First-principles data

## MgCd₅Te₆ [C222]
DFT-r2SCAN results
static dielectric constant κ: 10

## Ga₂AlPN₂ [P3m1]
DFT-PBEsol results
remark: without LO-TO splitting
highest Γ-point phonon frequency: 704 1/cm

## ZnN₆ [P2₁/c], +1.5% uniaxial strain along [010]
r2SCAN+D3(BJ)-ATM results
computed smallest valence-to-conduction band gap at the same k-point: 4.263 eV

## ordered Cd₀.₄Zn₀.₆S₀.₄Te₀.₆ [R3m]
DFT-HSE06 results
lowest optical phonon frequency at Γ (imaginary shown as negative): 26.63 1/cm

## TaWSe₃S [Pm], +0.75% biaxial strain in the (001) plane
LDA (VWN) results
mean density of states in a window of roughly ±0.2 eV centred on EF: 0.500 states/eV per atom

## CuAs₃O₈ [C2/m]
DFT (LDA) results
remark: doubtful: it includes the strain energy of another functional's geometry
formation energy: -1.2 eV per atom

## PbGe₃Sn₂S₂Se₄ [Amm2]
B1WC results
computed band gap Eg: 0.8 eV

## β-gallium oxide
TASK results
computed smallest valence-to-conduction band gap at the same k-point: 4.079 eV
observed: smallest direct gap 4.9 eV (β, ARPES)

## NiAs-type magnesium selenide, +3% biaxial strain in the (0001) plane, other dimensions held
LAK results
computed band gap Eg: 3.1 eV
observed: unstrained MgSe (zinc blende, F-43m): band gap 4.05 eV (300 K)

## stannite silver zinc tin sulfide, +1.5% biaxial strain in the (001) plane, other dimensions held
DFT-r2SCAN results
lowest optical phonon frequency at Γ (imaginary shown as negative): 46.20 1/cm

## α-Sr₂VO₄ [I4/mmm]
DFT-PBEsol results
lowest optical phonon frequency at Γ (imaginary shown as negative): 123.7 1/cm

## LuInOSe₂ [P4/nmm]
AM05 results
conduction-band effective mass: 0.12 m_0

## Zr₃MoSi₂ [Fmm2]
MACE-MPA-0 (machine-learned potential) results
shear modulus (VRH average): 76.82 GPa
Hill Young's modulus EH: 194.2 GPa
Poisson's ratio νH in the Hill approximation: 0.264
vL (polycrystal): 6.020 km/s
transverse sound velocity vt of the polycrystalline aggregate: 3.409 km/s
elastic Debye temperature θD: 432.1 K

## ordered HgS₀.₇₅Te₀.₂₅ [R3m]
vdW-DF2 results
lowest optical phonon frequency at Γ (imaginary shown as negative): 12.14 1/cm

## AlGeSi₆ [R3]
vdW-DF results
mean density of states in a window of roughly ±0.2 eV centred on EF: 0.223 states/eV per atom

## TaNiTi₂ [P4/mmm]
DFT-PBEsol results
compression modulus: 162 GPa

## cadmium cyanamide (CdCN₂) [R3̄m]
DFT-r2SCAN results
cell volume per atom: 13 Å³ per atom
observed: volume 13.10 Å³/atom (diffraction)

## Au3AgZn2 [P4/mmm]
PET-OMAD-S (machine-learned potential) results
remark: doubtful: it relaxed to a cell whose proportions differ from the given one's by over 8%
cell volume per atom: 16 Å³ per atom

## ordered AlAs₀.₂₅Sb₀.₇₅ [P3m1]
BEEF-vdW results
transverse sound velocity vt of the polycrystalline aggregate: 2.750 km/s
elastic Debye temperature θD: 296.8 K

## CaTaNO₂ [P4mm]
DFT-PBEsol results
c44: 59.72 GPa
Poisson's ratio νH in the Hill approximation: 0.296
vL (polycrystal): 5.587 km/s
transverse sound velocity vt of the polycrystalline aggregate: 3.007 km/s
elastic Debye temperature θD: 424.4 K

## Ca₂CdTeO₆ [R3]
SCAN+rVV10 results
formation energy: -2.3 eV per atom

## CaMgTl₂Br₃Cl₃ [P1]
DFT-r2SCAN results
remark: doubtful
compression modulus: 30 GPa

## Ca₆Al₂N [C2/m]
DFT-HSE06 results
mean density of states in a window of roughly ±0.2 eV centred on EF: 0.881 states/eV per atom

## ZrAuBr₆ [P1̄]
rVV10 results
lowest optical phonon frequency at Γ (imaginary shown as negative): 35.33 1/cm